Calculations on the Ni8Co3 (100) surface in C2/m (7.5 Å thin film) with HSE06 yield a computed band gap of 0.0 eV.
Calculations on the Ga5Co4Rh (110) surface in P4/mmm (4.1 Å thin film) with PBEsol+DMFT yield a largest lasting moment of a d shell in the paramagnet of 0.754 μB, a largest instantaneous moment of a d shell of 1.530 μB and a mass enhancement of the quasiparticles of 2.415.
With r²SCAN, we obtain for the Ni3Nb2Si Laves phase (10-10) surface (12.5 Å thin film) a work function of 4.2 eV.
Calculations on the (11-20) surface of CsSrBiBr6 in P312 (11.5 Å film) with HISS yield a computed smallest direct gap of 4.082 eV.
Calculations on the RhKSe2 (11-20) surface in R3m (5.7 Å thin film) with PET-OMAD-S (machine-learned potential) yield a surface energy of 0.7 J/m2.
With BEEF-vdW, we obtain for CuTa2 in Fmmm a volume of 16 Å³/atom.
With SevenNet-0 (machine-learned potential), we obtain for Ti substituting for Nb (next to 8 Nb) in Nb3Rh in P4/mmm (1 in 24) a substitution energy of -0.2 eV.
Calculations on Nb_Ca in sodalite-type tetracalcium trialuminate (1-in-8 replacement) with TASK yield a net spin moment of the cell of 3 μB and a largest spin moment on one atom of 1.959 μB.
Calculations on a 2D slab of CoFCl in P2_1/m (1 layer thick) with LDA yield a computed band gap of 0.0 eV.
Calculations on the (10-10) surface of AuRhO2 in P63/mmc (5.3 Å film) with MACE-MPA-0 (machine-learned potential) yield a surface energy of 0.8 J/m2.
Calculations on a (001) surface slab of CuNb2 (thickness ≈ 9 Å) with PBEsol+DMFT yield a largest lasting moment of a d shell in the paramagnet of 0.266 μB, a largest instantaneous moment of a d shell of 1.797 μB and a mass enhancement of the quasiparticles of 1.160.
Calculations on the (100) surface of HfGeO4 in P-421m (11.6 Å film) with HSE06 yield an electron affinity of 3.7 eV.
With PBEsol+D3(BJ), we obtain for the Al2GaAs3 (10-10) surface in P6_3mc (6.9 Å thin film) (remark: doubtful: it includes the strain energy of another functional's geometry) a surface energy of 0.9 J/m2.
Calculations on Ca6SeTe2S3 in C2 with r²SCAN yield a formation energy of -2.2 eV/atom.
Calculations on S substituting for N (site 3 of 3) in Nb2Mo3N5 in P-6m2 (1 in 20) with PBEsol+DMFT yield a largest lasting moment of a d shell in the paramagnet of 0.103 μB and a largest instantaneous moment of a d shell of 1.717 μB.
As measured, Mo (phase not stated) has a mean surface energy of 2.63 J/m² (at melting point, in vacuum, zero creep). Calculations on the A15 molybdenum (001) surface (5.6 Å thin film) with PBEsol yield a surface energy of 3.3 J/m2.
With rigid-ion Morse (force field), we obtain for Sn2Sr3BaO8 in Cm (remark: doubtful) a shear modulus (Hill average) of 54.14 GPa, a Young's modulus (Hill average) of 139.1 GPa, a highest zone-centre vibration of the computed cell of 853.3 cm⁻¹, an energy of mixing from Sr2SnO4 and Ba2SnO4 in the Cmce structure of 6.590 meV/atom, a Poisson's ratio (Hill average) of 0.284 and a longitudinal speed of sound in a polycrystal of 5.514 km/s.
With HSE06, we obtain for the TaZrCrC3 (010) surface in Imm2 (4.5 Å thin film) a net magnetic moment of 0.5 μB/atom.
Calculations on a neutral I vacancy (14-fold site) in InPb2I5 in Fmmm (32-atom cell) with r²SCAN (remark: doubtful) yield a net spin moment of the cell of 0.500 μB and a largest spin moment on one atom of 0.065 μB.
Calculations on TiHfAsP in P6_3mc with AM05 yield a density of states within about 0.4 eV of the Fermi level of 0.349 states/eV per atom.
Calculations on the HgSbTeI (010) surface in Cm (8.5 Å thin film) with revTPSS (remark: doubtful: it includes the strain energy of another functional's geometry) yield a surface energy of 0.2 J/m2.
Calculations on Li2HCl in R-3m with r2SCAN+D3(BJ) yield a computed band gap of 4.7 eV.
With rev-vdW-DF2, we obtain for a (100) surface slab of Zn3Pt (thickness ≈ 8 Å) (remark: doubtful) a work function of 4.8 eV.
Measurements on undoped MgSiAs2 (I-42d) find a band gap of 1.83 eV. Calculations on V substituting for Mg in chalcopyrite MgSiAs2 in I-42d (1 in 10) with HSE06 (remark: doubtful) yield a computed widest gap near the Fermi level of 1.175 eV and a computed gap between filled and empty levels of 1.175 eV.